Simulation summary

alpha-quartz silica (space group P3<sub>2</sub>21) by CHGNet 0.3.0+D3(BJ) (machine-learned potential) → softest optical mode frequency at q = 0 (negative if unstable) 114.2 1/cm
ZrTiSi<sub>4</sub> (space group Amm2), +2% biaxial strain in the (001) plane by DFT (PBEsol) → first-shell Si bond distance (max.) 3.070 Å, strain perpendicular to the (001) plane -1.455 %
cubic germanium telluride (space group Fm-3m) by hybrid DFT (HSE06) → computed smallest direct gap 0.346 eV
alpha-ferric oxide by HSE03 → net spin moment 0.00 μB per atom; vs measured: saturation moment per atom 0.002 μB (α (hematite), in a saturating field, along perpendicular to [111], weak ferromagnetic moment of canted antiferromagnet)
ZnO (space group P42/mnm) by DFT-LDA → G<sub>H</sub> 34.50 GPa, Young's modulus E in the Hill approximation 95.94 GPa, elastic tensor component C<sub>11</sub> 166.0 GPa, elastic tensor component C<sub>12</sub> 116.1 GPa, elastic tensor component C<sub>13</sub> 135.6 GPa; vs measured: ZnO (P63mc): shear modulus 45.6 GPa (ceramic, pore-free), Young's modulus 129 GPa (approximate, value used for microwire)
Rb4CuPBr3 (space group P-6m2) by MACE-MPA-0 (machine-learned potential) → atomic volume 42.4 A^3/atom
Fe4Co3Ni (space group I4/mmm), +2.4% biaxial strain in the (100) plane, other dimensions held by DFT (PBE) → mean NN distance 2.481 Å, shortest Co–neighbor distance in the first coordination shell 2.475 Å, first-shell Co bond distance (max.) 2.532 Å
Ba<sub>2</sub>ZrRuO<sub>6</sub> (space group Fm-3m) by DFT (r2SCAN) → DOS within ~0.2 eV of E<sub>F</sub> 0.271 states/eV per atom, spin polarization near the Fermi level -100 %, largest on-site spin moment 1.480 μ_B
In<sub>2</sub>GaAlO<sub>6</sub> (space group R3), -1% uniaxial strain along [0001] by optB88-vdW → computed smallest direct gap 2.291 eV
ZrNb<sub>2</sub>C<sub>3</sub> (space group P-3m1) by DFT (PBEsol) → E<sub>form</sub> -0.76 eV atom⁻¹
La-123 (La-123) by DFT (PBEsol) → atomic volume 13.5 A^3/atom
Ni3Co3Sn2 (space group Pmm2) by PET-OMat-S (machine-learned potential) → G<sub>H</sub> 52.48 GPa, Young's modulus E in the Hill approximation 141.7 GPa, Poisson's ratio (Voigt–Reuss–Hill average) 0.350, longitudinal wave velocity of the polycrystalline aggregate 4.906 km s⁻¹, transverse elastic wave velocity in the polycrystal 2.356 km s⁻¹, Debye temperature Θ<sub>D</sub> from the average sound velocity 335.8 K
LiFeS<sub>2</sub> (space group C2/m) by DFT (PBEsol) → average of the 6 shortest interatomic distances from the Fe site 2.267 Å
zinc-blende SiGe (space group F-43m) by DFT-LDA (remark: without LO-TO splitting) → maximum zone-center phonon frequency (no LO-TO splitting) 412 1/cm; vs measured: Si0.5Ge0.5 (diamond-type random alloy, Fd-3m): highest zone-centre phonon 490 cm⁻¹ (film, 300 K, Raman scattering)
CdZnSc<sub>4</sub>O<sub>8</sub> (space group F-43m), on the lattice of CdZnIn4O8 by DFT (PBEsol) → softest optical mode frequency at q = 0 (negative if unstable) 121.2 1/cm, average electronic part of the relative permittivity 4.636, mean long-wavelength refractive index 2.153, n<sub>e</sub> − n<sub>o</sub> 0.000
LuGdO<sub>3</sub> (space group P3m1) by MACE-MPA-0 (machine-learned potential) → atomic volume 13.5 A^3/atom
Pb<sub>2</sub>SSe (space group R-3m) by DFT-LDA → B<sub>0</sub> 63 GPa
LiAg<sub>2</sub>Sn (space group Fm-3m), on the lattice of LiPd2Sn by DFT-LDA → DOS within ~0.2 eV of E<sub>F</sub> 0.196 states/eV per atom, mean Fermi velocity ⟨v<sub>F</sub>⟩ 13.59 10⁵ m/s
Cu<sub>4</sub>AlGa<sub>3</sub>O<sub>8</sub> (space group P-3m1) by DFT (PBEsol) → atomic volume 10.7 A^3/atom
CsCl-type cobalt aluminide, -0.5% biaxial strain in the (110) plane by EAM (force field) → softest optical mode frequency at q = 0 (negative if unstable) 372.5 1/cm
NaI (space group Fm-3m) by SevenNet-l3i5 (machine-learned potential) → atomic volume 34.9 A^3/atom; vs measured: volume 33.90 Å³/atom (diffraction)
Sc<sub>2</sub>InGaSe<sub>6</sub> (space group R3) by DFT (r2SCAN) → computed electronic band gap 1.32 eV
Sn2HfRuO6 (tin hafnium ruthenium oxide) (space group C2/m, No. 12) by vdW-DF2 → net spin moment 0.19 μB per atom
antifluorite Na2S (space group Fm-3m) by PBEsol+D3(BJ) → E<sub>form</sub> -1.18 eV atom⁻¹; vs measured: formation enthalpy -373.2 kJ/mol (298 K)